{"formula": "RbNa5S6", "sg": "Amm2, No. 38", "case": "(010) plane strained biaxially by +3%", "xc": "LDA", "computed minimum vertical band gap [eV]": 1.528}
{"formula": "zinc blende AlAs", "case": "(001) plane strained biaxially by +0.75%", "xc": "PBEsol0", "computed minimum vertical band gap [eV]": 3.068, "experiment": "unstrained AlAs (F-43m): smallest direct gap = 3.13 eV (Γ point)"}
{"formula": "GeSi2O6", "sg": "C2, No. 5", "case": "(100) plane strained biaxially by +1.6%", "xc": "PBE", "computed minimum vertical band gap [eV]": 4.955}
{"formula": "BiAsN2F2", "sg": "C2/c", "case": "+3% shear strain between [001] and [010]", "xc": "PBE0@PBE", "computed minimum vertical band gap [eV]": 3.913}
{"formula": "B4 ZnO", "case": "ε_[1-100] = -1%, uniaxial", "xc": "PW91", "computed minimum vertical band gap [eV]": 0.917, "experiment": "unstrained ZnO (P63mc): band gap = 3.2 eV (bulk)"}
{"formula": "In3I2Br", "sg": "P-6m2, No. 187", "xc": "MS2", "computed minimum vertical band gap [eV]": 1.051}
{"formula": "ordered Sc0.5In0.5N", "sg": "P4/mmm, No. 123", "case": "+1% uniaxial deformation along [001], cell otherwise fixed", "xc": "PBEsol", "computed minimum vertical band gap [eV]": 0.632}
{"formula": "CaSn3O4", "case": "sheet", "xc": "GLLB-SC", "computed minimum vertical band gap [eV]": 4.686}
{"formula": "cubic perovskite KMgF3", "sg": "Pm-3m, No. 221", "case": "(110) plane strained biaxially by +0.5%", "xc": "HSE06@PBE", "computed minimum vertical band gap [eV]": 9.407}
{"formula": "brownmillerite Sr2In2O5", "sg": "Ima2", "case": "-3% uniaxial strain along [001], other dimensions held", "xc": "LDA", "computed minimum vertical band gap [eV]": 0.818}
{"formula": "antiperovskite Na3OCl", "xc": "GW (G0W0@PBE)", "computed minimum vertical band gap [eV]": 3.666}
{"formula": "orthorhombic-I ZrO2", "sg": "Pbca, No. 61", "xc": "HSE06@PBE", "computed minimum vertical band gap [eV]": 5.578, "experiment": "ZrO2 (monoclinic, P21/c): smallest direct gap = 5.3 eV (electron energy loss spectroscopy)"}